* LuYAl2O6 (space group Pmc21): DFT-r2SCAN volume 10.1 Å³/atom
* Cs₂NO₂Cl (space group Pmm2): DD-RSH-CAM with spin-orbit coupling calculated band gap 7.23 eV
* TlZr₂N (space group P6₃/mmc): phonons alone in PBEsol, at 300 K mean free path of electrons at 300 K 7.5 nm
* Ti₃O₂F (space group P4/mmm): DFT-r2SCAN formation energy -2.58 eV/atom
* Zr₈P₇ (space group Fm3̄m): DFT-r2SCAN formation energy -1.41 eV/atom
* ZrS₃ (space group P2₁/m): r2SCAN, of the electrons alone birefringence 0.565, refractive index 2.641
* RuMg₂Ge (space group P6₃/mmc): DFT-r2SCAN share of sunlight that a flat surface absorbs 45 %, plasmonic quality −ε1/ε2 at 633 nm 0.29, reflectance at 633 nm 51 %, transmittance of daylight through a film 10 nm thick 44 %, contrast of the reflectance between polarisations at 633 nm 34 points, ratio of the second-greatest to the greatest of the three principal plasma energies 1
* TlAlS2 (space group I-4m2): HSE06 with spin-orbit coupling excess of the least direct gap over the band gap by HSE06 with spin-orbit coupling 0.91 eV, narrowing of HSE06's band gap by spin-orbit coupling 0.36 eV
* AuRbI₃ (space group C2/m): r2SCAN+rVV10 volume 39.7 Å³/atom; vs measured: volume 40.85 Å³/atom (295 K, diffraction)
* Zr₂P₃S (space group P4/nmm): r2SCAN+rVV10 density 5.06 g/cm³, energy above competing phases 38 meV/atom, cohesive energy 5.55 eV/atom, states at Fermi level 0.26 per eV per atom
* RbOH (space group Cmc2₁): DFT-r2SCAN net magnetic moment 0.00 μB/atom
* Be₂SrNaGe₂ (space group P6₃/mmc): isotropic Eliashberg theory in PBEsol superconducting temperature by isotropic Eliashberg theory 1.1 K
* LiSbTe2 (space group R-3m): r2SCAN+rVV10 volume 28.1 Å³/atom
* AuAgBr₄ (space group Ibam): r2SCAN+rVV10 density 5.82 g/cm³, cohesive energy 2.41 eV/atom
* KP3S2 (space group P21/m): DFT-r2SCAN formation energy -0.37 eV/atom
* CdCaLi (space group Imm2): DFT-r2SCAN density 3.42 g/cm³, cohesive energy 1.81 eV/atom, states at Fermi level 0.641 per eV per atom